Simulation summary

CaGa2SnO6 (R-3) was studied in HISS, where its shear modulus (VRH average) equals 66.38 GPa, its E_VRH equals 169.8 GPa, its single-crystal elastic constant C11 equals 323.8 GPa, its single-crystal elastic constant C12 equals 120.8 GPa, its single-crystal elastic constant C13 equals 50.95 GPa and its single-crystal elastic constant C33 equals 159.7 GPa.
Within MACE-MPA-0 (machine-learned potential), Cu2 Ge1 Se2 Te1 (No. 36) is found to have a shear modulus (VRH average) of 18.95 GPa, an E_VRH of 50.44 GPa, a highest zone-center phonon frequency of the computed cell of 229.6 cm-1, an E_mix (ref. Cu2GeSe3 and Cu2GeTe3, both Cmc21) of -6.269 meV atom⁻¹, a Poisson's ratio (Voigt–Reuss–Hill average) of 0.331 and an aggregate compressional wave velocity VP of 3.666 km s⁻¹.
Cd9 Ce2 Y1 (No. 71) was studied in PET-OMat-S (machine-learned potential), where its shear modulus (VRH average) equals 20.84 GPa, its E_VRH equals 54.96 GPa, its highest zone-center phonon frequency of the computed cell equals 151.6 cm-1, its E_mix (ref. CeCd3 and YCd3, both Fm-3m) equals 0.685 meV atom⁻¹, its Poisson's ratio (Voigt–Reuss–Hill average) equals 0.318 and its aggregate compressional wave velocity VP equals 3.153 km s⁻¹.
Within SG4, Pb1 Sn3 Te4 (No. 65) is found to have a shear modulus (VRH average) of 28.98 GPa, an E_VRH of 72.33 GPa, a Poisson's ratio (Voigt–Reuss–Hill average) of 0.248, an aggregate compressional wave velocity VP of 3.481 km s⁻¹, a polycrystalline transverse sound velocity of 2.015 km s⁻¹ and a Debye temperature from elastic wave velocities of 211.5 K.
Within MACE-MPA-0 (machine-learned potential), Sc2ZrO (Cmmm) is found to have a shear modulus (VRH average) of 64.71 GPa, an E_VRH of 162.9 GPa, a Poisson's ratio (Voigt–Reuss–Hill average) of 0.259, an aggregate compressional wave velocity VP of 6.516 km s⁻¹, a polycrystalline transverse sound velocity of 3.717 km s⁻¹ and a Debye temperature from elastic wave velocities of 474.0 K.
Within SevenNet-l3i5 (machine-learned potential), Pd1 V5 (No. 12) is found to have a shear modulus (VRH average) of 29.21 GPa, an E_VRH of 82.65 GPa, a Poisson's ratio (Voigt–Reuss–Hill average) of 0.415, an aggregate compressional wave velocity VP of 5.261 km s⁻¹, a polycrystalline transverse sound velocity of 2.007 km s⁻¹ and a Debye temperature from elastic wave velocities of 282.7 K.
Au3Te6Br2Cl (P1) was studied in rVV10, where its shear modulus (VRH average) equals 9.53 GPa, its E_VRH equals 26.18 GPa, its highest zone-center phonon frequency of the computed cell equals 161.2 cm-1, its E_mix (ref. AuTe2Cl and AuTe2Br, both Cm) equals 1.801 meV atom⁻¹, its Poisson's ratio (Voigt–Reuss–Hill average) equals 0.374 and its aggregate compressional wave velocity VP equals 2.598 km s⁻¹.
Within PET-MAD-S 1.6 (machine-learned potential), Al2 Ba1 Ga3 Zn2 (No. 8) is found to have a shear modulus (VRH average) of 29.36 GPa, an E_VRH of 75.07 GPa, a highest zone-center phonon frequency of the computed cell of 331.4 cm-1, an E_mix (ref. BaZn2Al5 and BaZn2Ga5, both Immm) of -6.407 meV atom⁻¹, a Poisson's ratio (Voigt–Reuss–Hill average) of 0.278 and an aggregate compressional wave velocity VP of 4.160 km s⁻¹.
Within PET-OMat-S (machine-learned potential), Ta5Ni (Cmmm) is found to have a shear modulus (VRH average) of 47.50 GPa, an E_VRH of 131.6 GPa, a highest zone-center phonon frequency of the computed cell of 177.6 cm-1, a Poisson's ratio (Voigt–Reuss–Hill average) of 0.385, an aggregate compressional wave velocity VP of 4.032 km s⁻¹ and a polycrystalline transverse sound velocity of 1.743 km s⁻¹.
Within PET-MAD-S 1.6 (machine-learned potential), F6 Fr2 Lu1 Rb1 (No. 225) is found to have a shear modulus (VRH average) of 11.83 GPa, an E_VRH of 31.85 GPa, a single-crystal elastic constant C11 of 70.72 GPa, a single-crystal elastic constant C12 of 16.55 GPa, a single-crystal elastic constant C44 of 6.27 GPa and a Poisson's ratio (Voigt–Reuss–Hill average) of 0.347.
CaAuBi2 (I4/mmm) was studied in PET-OMAD-S (machine-learned potential), where its shear modulus (VRH average) equals 11.79 GPa, its E_VRH equals 32.90 GPa, its single-crystal elastic constant C11 equals 74.39 GPa, its single-crystal elastic constant C12 equals 41.00 GPa, its single-crystal elastic constant C13 equals 45.17 GPa and its single-crystal elastic constant C33 equals 63.05 GPa.
Cl6 Ir1 Na1 Rb2 (No. 164) was studied in PET-OMAD-S+D3(BJ) (machine-learned potential), where its shear modulus (VRH average) equals 6.30 GPa, its E_VRH equals 16.35 GPa, its single-crystal elastic constant C11 equals 38.97 GPa, its single-crystal elastic constant C12 equals 11.39 GPa, its single-crystal elastic constant C13 equals 2.82 GPa and its single-crystal elastic constant C33 equals 19.16 GPa.
Al6 Hf3 Nb3 Pd4 (No. 38) was studied in PET-OMAD-S (machine-learned potential), where its shear modulus (VRH average) equals 47.85 GPa, its E_VRH equals 129.2 GPa, its highest zone-center phonon frequency of the computed cell equals 321.3 cm-1, its E_mix (ref. Hf3Pd2Al3 and Nb3Pd2Al3, both P-62m) equals 12.13 meV atom⁻¹, its Poisson's ratio (Voigt–Reuss–Hill average) equals 0.350 and its aggregate compressional wave velocity VP equals 4.950 km s⁻¹.
Ca3 Ga2 O6 (No. 139) was studied in SevenNet-0 (machine-learned potential), where its shear modulus (VRH average) equals 35.24 GPa, its E_VRH equals 96.64 GPa, its single-crystal elastic constant C11 equals 159.8 GPa, its single-crystal elastic constant C12 equals 153.3 GPa, its single-crystal elastic constant C13 equals 66.88 GPa and its single-crystal elastic constant C33 equals 232.7 GPa.
Within MACE-MPA-0 (machine-learned potential), Co2 Fe2 Ge1 (No. 166) is found to have a shear modulus (VRH average) of 78.15 GPa, an E_VRH of 208.2 GPa, a single-crystal elastic constant C11 of 359.4 GPa, a single-crystal elastic constant C12 of 159.1 GPa, a single-crystal elastic constant C13 of 107.8 GPa and a single-crystal elastic constant C33 of 390.7 GPa.
Within PET-OMat-S (machine-learned potential), Nb4Co3 (P6/mmm) is found to have a shear modulus (VRH average) of 86.37 GPa, an E_VRH of 224.6 GPa, a single-crystal elastic constant C11 of 327.1 GPa, a single-crystal elastic constant C12 of 113.7 GPa, a single-crystal elastic constant C13 of 109.2 GPa and a single-crystal elastic constant C33 of 369.3 GPa.
Within r²SCAN, rutile TiO2 (P42/mnm) is found to have a shear modulus (VRH average) of 119.7 GPa, an E_VRH of 306.9 GPa, a single-crystal elastic constant C11 of 291.2 GPa, a single-crystal elastic constant C12 of 198.3 GPa, a single-crystal elastic constant C13 of 165.3 GPa and a single-crystal elastic constant C33 of 517.1 GPa. In the lab, it shows a shear modulus of 111 GPa (rutile), a Young's modulus of 290 GPa (rutile), a C11 of 270.1 GPa (rutile), a C12 of 176 GPa (rutile, single crystal, 293 K), a C13 of 149.57 GPa (rutile, single crystal, 298 K) and a C33 of 484 GPa (single crystal, 300 K).
Within MACE-MPA-0 (machine-learned potential), BaAg2SnTe3Se (P1) is found to have a shear modulus (VRH average) of 9.63 GPa, an E_VRH of 24.86 GPa, a highest zone-center phonon frequency of the computed cell of 191.2 cm-1, a Poisson's ratio (Voigt–Reuss–Hill average) of 0.291, an aggregate compressional wave velocity VP of 2.387 km s⁻¹ and a polycrystalline transverse sound velocity of 1.295 km s⁻¹.
Within GGA-PBEsol, C1 Ge5 Si6 (No. 157) is found to have a shear modulus (VRH average) of 63.96 GPa, an E_VRH of 156.6 GPa, an E_mix (ref. SiC and SiGe, both P63mc) of 103.4 meV atom⁻¹, a Poisson's ratio (Voigt–Reuss–Hill average) of 0.224, a calculated Vickers hardness (empirical relation) of 9.657 GPa and an aggregate compressional wave velocity VP of 6.749 km s⁻¹.
Within Stillinger-Weber (force field), Zn3CdSTe3 (R3m) is found to have a shear modulus (VRH average) of 25.68 GPa, an E_VRH of 67.77 GPa, a highest zone-center phonon frequency of the computed cell of 401.3 cm-1, an E_mix (ref. Cd4STe3 and Zn4STe3, both P-43m) of 9.026 meV atom⁻¹, a Poisson's ratio (Voigt–Reuss–Hill average) of 0.319 and an aggregate compressional wave velocity VP of 4.203 km s⁻¹.
O8 Pb1 Sr1 Zr3 (No. 8) was studied in LC-ωPBE, where its shear modulus (VRH average) equals 44.23 GPa, its E_VRH equals 116.0 GPa, its highest zone-center phonon frequency of the computed cell equals 669.0 cm-1, its E_mix (ref. Sr2Zr3O8 and Pb2Zr3O8, both C2/m) equals 3.375 meV atom⁻¹, its Poisson's ratio (Voigt–Reuss–Hill average) equals 0.311 and its aggregate compressional wave velocity VP equals 5.311 km s⁻¹.
Within MACE-MPA-0 (machine-learned potential), C3 Hf1 O2 Zr5 (No. 8) is found to have a shear modulus (VRH average) of 100.2 GPa, an E_VRH of 254.3 GPa, a highest zone-center phonon frequency of the computed cell of 553.0 cm-1, an E_mix (ref. Zr6C3O2 and Hf6C3O2, both C2/m) of -0.022 meV atom⁻¹, a Poisson's ratio (Voigt–Reuss–Hill average) of 0.269 and an aggregate compressional wave velocity VP of 6.424 km s⁻¹.
CaScTiPt2 (I-4m2) was studied in SevenNet-0 (machine-learned potential), where its shear modulus (VRH average) equals 10.73 GPa, its E_VRH equals 30.97 GPa, its single-crystal elastic constant C11 equals 104.3 GPa, its single-crystal elastic constant C12 equals 71.25 GPa, its single-crystal elastic constant C13 equals 83.25 GPa and its single-crystal elastic constant C33 equals 152.3 GPa.
Within r²SCAN, Ga1 P1 Se2 Te2 (No. 1) is found to have a shear modulus (VRH average) of 11.96 GPa, an E_VRH of 29.49 GPa, a Poisson's ratio (Voigt–Reuss–Hill average) of 0.233, an aggregate compressional wave velocity VP of 2.716 km s⁻¹, a polycrystalline transverse sound velocity of 1.602 km s⁻¹ and a Debye temperature from elastic wave velocities of 169.1 K.
I2 O2 Zr1 (No. 2) was studied in SevenNet-l3i5+D3(BJ) (machine-learned potential), where its shear modulus (VRH average) equals 8.57 GPa, its E_VRH equals 22.61 GPa, its highest zone-center phonon frequency of the computed cell equals 985.7 cm-1 and its Poisson's ratio (Voigt–Reuss–Hill average) equals 0.319.
As1 Cu1 Fe1 O6 Sb1 (No. 146) was studied in CHGNet 0.3.0 (machine-learned potential), where its shear modulus (VRH average) equals 21.72 GPa, its E_VRH equals 61.22 GPa, its single-crystal elastic constant C11 equals 159.4 GPa, its single-crystal elastic constant C12 equals 127.0 GPa, its single-crystal elastic constant C13 equals 88.62 GPa and its single-crystal elastic constant C33 equals 121.1 GPa.
Ca1 O4 W1 (No. 13) was studied in r²SCAN, where its shear modulus (VRH average) equals 36.85 GPa, its E_VRH equals 96.47 GPa, its Poisson's ratio (Voigt–Reuss–Hill average) equals 0.309, its aggregate compressional wave velocity VP equals 4.639 km s⁻¹, its polycrystalline transverse sound velocity equals 2.439 km s⁻¹ and its Debye temperature from elastic wave velocities equals 346.5 K. In the lab, Ca1 O4 W1 (I41/a) shows a shear modulus of 37 GPa, a Young's modulus of 96 GPa and a Poisson's ratio of 0.29. In the lab, Ca1 O4 W1 (tetragonal, I41/a) shows a longitudinal speed of sound of 4.616 km/s (293 K, Hill average of single-crystal elastic constants), a transverse speed of sound of 2.466 km/s (293 K, Hill average of measured adiabatic single-crystal elastic constants) and a Debye temperature of 348.1 K (295 K, from elastic constants, Hill average of measured adiabatic single-crystal elastic constants).
Pb2In3GaO8 (R-3m) was studied in MACE-MPA-0+D3(BJ) (machine-learned potential), where its shear modulus (VRH average) equals 30.22 GPa, its E_VRH equals 83.02 GPa, its highest zone-center phonon frequency of the computed cell equals 563.8 cm-1, its E_mix (ref. PbIn2O4 and PbGa2O4, both Fd-3m) equals -13.28 meV atom⁻¹, its Poisson's ratio (Voigt–Reuss–Hill average) equals 0.373 and its aggregate compressional wave velocity VP equals 4.403 km s⁻¹.
Within SevenNet-l3i5 (machine-learned potential), Ge3 Mg1 O8 Zn1 (No. 8) is found to have a shear modulus (VRH average) of 55.33 GPa, an E_VRH of 146.6 GPa and a Poisson's ratio (Voigt–Reuss–Hill average) of 0.325.
Within SevenNet-0 (machine-learned potential), Al1 Ni4 Zn1 Zr2 (No. 164) is found to have a shear modulus (VRH average) of 35.95 GPa, an E_VRH of 99.98 GPa, a single-crystal elastic constant C11 of 194.8 GPa, a single-crystal elastic constant C12 of 131.1 GPa, a single-crystal elastic constant C13 of 122.2 GPa and a single-crystal elastic constant C33 of 231.9 GPa.
Within GGA-PBEsol, Hg3 S2 Te1 (No. 9) is found to have a shear modulus (VRH average) of 14.48 GPa, an E_VRH of 39.79 GPa, a Poisson's ratio (Voigt–Reuss–Hill average) of 0.374, an aggregate compressional wave velocity VP of 3.043 km s⁻¹, a polycrystalline transverse sound velocity of 1.365 km s⁻¹ and a Debye temperature from elastic wave velocities of 150.5 K.
Within SevenNet-l3i5 (machine-learned potential), Ca4 Ge4 In1 Sn1 (No. 83) is found to have a shear modulus (VRH average) of 18.09 GPa, an E_VRH of 47.74 GPa, a single-crystal elastic constant C11 of 63.99 GPa, a single-crystal elastic constant C12 of 41.37 GPa, a single-crystal elastic constant C13 of 27.95 GPa and a single-crystal elastic constant C33 of 75.11 GPa.